Computed values

When TiPt2S3Se3 in P3m1 (under biaxial strain of -4.5% in the (0001) plane, other dimensions fixed) is calculated with rVV10, the density of states within about 0.2 eV of the Fermi energy is 0.172 states/eV per atom, the elastic strain energy is 52.70 meV atom⁻¹ and the average in-plane normal stress (+ tensile, − compressive) is -9.553 GPa.

When intermetallic KBaBi in F-43m is calculated with DFT (PBEsol) (remark: doubtful), the total (electronic + ionic) dielectric constant is 10.3.

When LaYCu2 in Fm-3m is calculated with r2SCAN meta-GGA, the enthalpy of formation is -0.15 eV/atom.

We ran DFT (PBEsol) on GaAlSb2 in R3m and found that its volume is 28.8 Å³/atom.

When Pt2Pd2Hg in Immm is calculated with rev-vdW-DF2, the density of states within about 0.2 eV of the Fermi energy is 1.198 states/eV per atom.

We ran PBEsol+DMFT on dimanganese phosphide in I4/mcm ([001]–[110] shear strain: +2.4%) and found that its computed band gap is 0.00 eV. Experimentally, unstrained Mn2P (P-62m) has a band gap of 0 eV (a metal, no gap).

We ran r2SCAN+D3(BJ) on BaAcGaO4 (barium actinium gallium oxide) in I4mm (remark: without LO-TO splitting) and found that its highest-frequency Γ mode without LO–TO splitting is 564 1/cm.

When CuSc2O (copper scandium oxide) in R3m (-1.5% biaxial strain parallel to (0001)) is calculated with DFT (PBEsol), the density of states within about 0.2 eV of the Fermi energy is 0.833 states/eV per atom, the avg. Fermi velocity vF is 2.274 10⁵ m/s, the elastic strain energy is 4.204 meV atom⁻¹ and the average in-plane normal stress (+ tensile, − compressive) is -3.118 GPa.

When ordered Sc0.375In0.375Al0.25N in P2/m is calculated with r2SCAN+D3(BJ), the highest zone-center phonon frequency of the computed cell is 686.3 1/cm.

We ran DFT (PBEsol) on A15 Cr3Pt in Pm-3n (at 4.5 GPa) and found that its lowest optical-branch frequency at the BZ center (negative for an imaginary mode) is 89.04 1/cm.

When Be3Hg2ZnS6 (beryllium mercury zinc sulfide) in P3m1 (-1.2% biaxial strain parallel to (0001)) is calculated with DFT (PBEsol), the lowest optical-branch frequency at the BZ center (negative for an imaginary mode) is 12.55 1/cm.

We ran r2SCAN meta-GGA on Ca2Mg2Ag3AuZn2 in C2 and found that its enthalpy of formation is -0.30 eV/atom.